Simulation summary

barium nickel hafnium oxide (Ba24NiHf5O36) (P-3, trigonal) was studied in r2SCAN, where its mean atomic volume equals 18.1 Å³ per atom.
Within HSEsol, Mg7Cd8GeSe8S8 (Cm, monoclinic) is found to have a net spin moment of 0.00 μ_B/atom.
The carbon interstitial in Cu6Zn3Sn3Se4S8 (Cm, monoclinic) was studied in r2SCAN, against HSE06's band edges, where its donor level below the CBM equals 0.61 eV and its distance of the deepest charge transition level from the closer band edge equals 0.32 eV.
Within DD-RSH-CAM with spin-orbit coupling, barium hafnium oxide (Ba3Hf2O7) (I4/mmm, tetragonal) is found to have a calculated E_gap of 6.41 eV.
intermetallic RuBe2Zn (P4/mmm, tetragonal) was studied in r2SCAN, where its ΔHf equals -0.26 eV atom⁻¹.
Within an optimally tuned hybrid (PBE-based, with a spin-orbit correction), In2SiS3 (P-1, triclinic) is found to have a calculated energy difference ΔEg between the smallest direct and fundamental band gaps using the optimally tuned (OT) hybrid of 0.29 eV.
Cu3WO6 (Pa-3) was studied in r2SCAN, where its mean atomic volume equals 11.7 Å³ per atom. As measured, it has a volume of 11.75 Å³/atom (diffraction).
The (331) surface of intermetallic Ta3Re (Fm-3m, cubic) was studied in r2SCAN, where its surface energy equals 3.16 J/m².
Within an estimate of Ce³⁺'s light (PBEsol ΔSCF and a learned potential's force constants, scaled to measurement), BaTe4O9 (C2/c) is found to have an estimated photon energy of 5d → 4f emission from trivalent cerium of 3.11 eV.
Within r2SCAN, SrGaSbO5 (C2/c, monoclinic) is found to have a mean atomic volume of 13.5 Å³ per atom.
alpha-quartz-type GaAsO4 (P3121) was studied in r2SCAN, where its ε∞ (r2SCAN) equals 2.93.
Within r2SCAN, Mn3Au11 (C2/m) is found to have a D_calc of 16.24 g/cm3, a signed distance to the hull of all other phases (positive above) of 3 meV/atom, an atomisation energy per atom of 3.59 eV atom⁻¹ and a density of states at the Fermi level of 0.29 per eV per atom.
Within r2SCAN+rVV10, famatinite-type Cu3SbSe4 is found to have a net spin moment of 0.00 μ_B/atom.
Within HSE06, orthorhombic ZnGeN2 (Pna2_1, orthorhombic) is found to have a mean atomic volume of 11.4 Å³ per atom. As measured, it has a volume of 11.40 Å³/atom (diffraction).
Hf6ON2 (P-31m, trigonal) was studied in r2SCAN+rVV10, where its mean atomic volume equals 15.2 Å³ per atom.
ordered Zr0.75Ti0.25O2 (I-42m, tetragonal) was studied in r2SCAN+rVV10, where its D_calc equals 5.66 g/cm3, its signed distance to the hull of all other phases (positive above) equals 18 meV/atom and its atomisation energy per atom equals 7.48 eV atom⁻¹.
magnesium iron gallium oxide (MgFeGaO4) (Imma, orthorhombic) was studied in r2SCAN, where its D_calc equals 4.80 g/cm3, its signed distance to the hull of all other phases (positive above) equals 59 meV/atom and its atomisation energy per atom equals 5.12 eV atom⁻¹.
Within r2SCAN+rVV10, sodium thallium selenide (NaTl3Se4) (P2/c, monoclinic) is found to have a mean atomic volume of 25.7 Å³ per atom.
Within r2SCAN, the (121) surface of Sc3Ni4Si4 (Immm) (remark: on (121), with the saddle 0.66 eV below the gas) is found to have a r2SCAN activation energy for H2S dissociation from the gas phase of 0.00 eV.
Within r2SCAN, Zn4BeS5 (I-4m2) (remark: no self-trapped carrier was found) is found to have an EST(h⁺) of 0.00 eV.
Within r2SCAN+rVV10, Zn2(BO3)(OH) (P2_1, monoclinic) is found to have a mean atomic volume of 11.1 Å³ per atom.
Interstitial Li in As4Se3 (Pnma) was studied in the study of a defect in DD-RSH-CAM (with r2SCAN+rVV10's lattice and size correction), where its donor ionisation energy EC − ED calculated with DD-RSH-CAM equals 0.60 eV, its acceptor charge transition level (CTL) of the defect above EV in DD-RSH-CAM equals 2.37 eV and its distance of the deepest charge transition level from the closer band edge, calculated with DD-RSH-CAM equals 0.60 eV.
intermetallic Nb2Ni7 (C2/m, monoclinic) was studied in r2SCAN, where its ΔHf equals -0.24 eV atom⁻¹.
Within PBEsol, titanium molybdenum carbide (TiMoC2) (R-3m, rhombohedral) is found to have a compression modulus of 318 GPa.